Calculated properties

We ran DFT (r2SCAN) on the (001) surface of Zr3HfO6 (space group Cmm2) and found that its γ_surf is 1.48 J m-2. We ran r2SCAN+rVV10 on the (101) surface of olivine-type Mn2GeTe4 and found that its electron work function is 5.04 eV. When Nb2C (space group Pnnm) is calculated with DFT (r2SCAN), the formation energy from the elements is -0.58 eV atom⁻¹. As measured, Nb2C (β) has a formation enthalpy of -195 kJ/mol (298.15 K). We ran hybrid DFT (HSE06) on Y2CaS2F4 (space group I4/mmm) and found that its calculated electronic band gap is 2.70 eV. When Bi4Sb3Te (space group Pm) is calculated with r2SCAN+rVV10, the theoretical density is 8.47 g/cm^3, the formation energy with respect to competing phases is 53 meV atom⁻¹, the E_coh per atom is 2.65 eV atom⁻¹ and the DOS at E_F is 0.51 per eV per atom. When Ti4N5 (space group P-1) is calculated with DFT (r2SCAN), the net magnetization is 0.00 μB per atom. We ran r2SCAN+rVV10 on Si2OTeF4 (space group Cmcm) and found that its modulus of rigidity (G) is 11 GPa and its Young's modulus is 27 GPa. We ran hybrid DFT (HSE06) on Ga4SbP3 (space group P63mc) and found that its calculated electronic band gap is 1.25 eV. We ran r2SCAN+rVV10 on SrSmInS4 (space group Pnma) and found that its formation energy from the elements is -1.88 eV atom⁻¹. We ran DFT (r2SCAN) on PdPbBi (space group F-43m) and found that its calculated electronic band gap is 0.00 eV. When NbTaS3 (space group Cmc21) is calculated with DFT (r2SCAN), the formation energy from the elements is -1.26 eV atom⁻¹. When Nb3MnO6 (space group P6322) is calculated with DFT (r2SCAN), the bulk elastic modulus is 126 GPa. We ran hybrid DFT (HSE06) on Cu4GeO4 (space group I-4m2) and found that its formation energy from the elements is -0.84 eV atom⁻¹. When Ge2NbF9 (space group P-3c1) is calculated with hybrid DFT (HSE06), the calculated electronic band gap is 4.39 eV. We ran DFT (r2SCAN) on chalcopyrite AlCuS2 and found that its electronic contribution to the dielectric constant from r2SCAN is 5.99. We ran DFT (r2SCAN) on PdInGa (space group F-43m) and found that its formation energy from the elements is -0.42 eV atom⁻¹. When the (10-14) surface of TbCsS2 (space group R-3m) is calculated with r2SCAN+rVV10 (remark: 4f levels left out), the IP is 4.52 eV. We ran r2SCAN+U on MoNi3O6 (space group R3) and found that its bulk elastic modulus is 172 GPa. When TiRa4O6 (space group Amm2) is calculated with DFT (r2SCAN), the theoretical density is 8.27 g/cm^3, the formation energy with respect to competing phases is 65 meV atom⁻¹ and the E_coh per atom is 5.40 eV atom⁻¹. We ran DFT (r2SCAN) on the (20-1) surface of Tc2Ti15Pb2Ca13O48 (space group P1) (remark: may be polar) and found that its γ_surf is 1.11 J m-2. When CdCs2SiO4 (space group I-4) is calculated with hybrid DFT (HSE06), the calculated min. direct gap is 4.67 eV, the calculated band gap in the presence of spin-orbit coupling is 4.55 eV, the theoretical density is 5.21 g/cm^3 and the formation energy with respect to competing phases is 2 meV atom⁻¹. We ran HSE06+D3 on HgCdZnS3HCl (space group Pm) and found that its net magnetization is 0.00 μB per atom. When Ni2MgO3 (space group Fm-3m) is calculated with hybrid DFT (HSE06), the calculated min. direct gap is 4.57 eV, the theoretical density is 5.74 g/cm^3 and the formation energy with respect to competing phases is 11 meV atom⁻¹. When Al3BaSi (space group P4/nmm) is calculated with DFT (r2SCAN), the formation energy from the elements is -0.28 eV atom⁻¹. We ran hybrid DFT (HSE06) on Be2ZnMgTe4 (space group I-4) and found that its calculated min. direct gap is 2.89 eV. We ran DFT (r2SCAN) on CaLu2Rh2GeSi2 (space group Cmcm) and found that its theoretical density is 8.01 g/cm^3, its formation energy with respect to competing phases is 38 meV atom⁻¹, its E_coh per atom is 5.36 eV atom⁻¹ and its DOS at E_F is 0.46 per eV per atom. When W2SnHfY2O12 (space group Pc) is calculated with DFT (r2SCAN), the theoretical density is 7.77 g/cm^3 and the E_coh per atom is 6.67 eV atom⁻¹. When MgCa2Te3 (space group P63/mcm) is calculated with r2SCAN+rVV10, the modulus of rigidity (G) is 26 GPa and the Young's modulus is 65 GPa. We ran DFT (r2SCAN) on Ga16Co15U (space group Fm-3m) and found that its calculated electronic band gap is 0.00 eV. We ran DFT (r2SCAN) on IrLi2 (space group P-3m1) and found that its net magnetization is 0.00 μB per atom. We ran hybrid DFT (HSE06) on MgZnO2 (space group I41/amd) and found that its calculated electronic band gap is 3.77 eV. As measured, MgZnO2 (alloy, P63mc) has a band gap of 4.5 eV (film). When Ir2BaB2 (space group I4/mmm) (face: (0 0 1)) is calculated with DFT (r2SCAN), the weighted surface energy γ̄ (Wulff shape) is 1.32 J m-2, the percentage of total facet area from the dominant form in the equilibrium morphology is 29 %, the degree of flatness of the equilibrium particle shape is 1.65, the elongation of the crystal's equilibrium form is 1, the ECS sphericity is 0.91 and the energy of formation of a 5 nm nanocrystal is -0.412 eV atom⁻¹.